Simulation summary

Crystal; Symmetry; System; measured; Theory; Remark; Result
TaNbV₂O₆; R3; Ti_V defect (site 1 of 2), 1 out of 8; -; PBEsol; -; substitutional energy -1.31 eV
La2PdAl2; C2/m; (001) surface, 9.2 Å film; -; r2SCAN; doubtful: the cells may differ in a second way, such as a distortion that only some of them made, so their differences needn't come from the stated change; work function Φ 2.90 eV
Sc₃GeN₂; P6₃/mmc; As_N defect, 1 out of 12; -; SCAN+rVV10; doubtful: it includes the strain energy of another functional's geometry; substitutional energy 3.72 eV
TiSnPtS₆; R3; freestanding sheet, 2-layer stack; -; r²SCAN+D3(BJ); -; cleavage energy 0.35 J/m^2
Mg₅ZnGe₃O₁₂; P1; -; -; rigid-ion Morse (force field); -; volume 13.5 Å3/atom
Hf3Si2; P4/mbm; -; a = 7 Å (U3Si2 type); r2SCAN; -; "unit-cell parameter a 7.003 Å; c lattice constant 3.658 Å"
MgTiIrPt(100) surface; I-4m2; t_film = 4.1 Å; -; r²SCAN+SOC; -; average DOS within approximately ±0.2 eV of the Fermi level 0.646 states/eV per atom
AgAlO₂; P6₃/mmc; Se_Ag defect, 1 out of 8; undoped AgAlO2 (Pna21): band gap = 2.83 eV; HSE06; -; "calculated widest band gap in the vicinity of the Fermi level 1.616 eV; calculated gap between the highest occupied and lowest unoccupied levels 0.000 eV"
1T-NbSe₂; -; -; -; r²SCAN+D3(BJ); -; average DOS within approximately ±0.4 eV of the Fermi level 0.523 states/eV per atom
TiNb2C2; C2/c; (110) surface, 13.3 Å film; -; PBEsol; -; work function Φ 3.66 eV
CsMgI₃(10-10) surface; P6₃/mmc; t_film = 21.1 Å; -; r²SCAN+D4; doubtful: it includes the strain energy of another functional's geometry; γ_surf 0.11 J/m^2
SrCu₂Al₃; Cmcm; Cu_Al× defect (8-fold site), 24-atom cell, chemical potentials of the pure elements; -; PBEsol; -; formation enthalpy 0.39 eV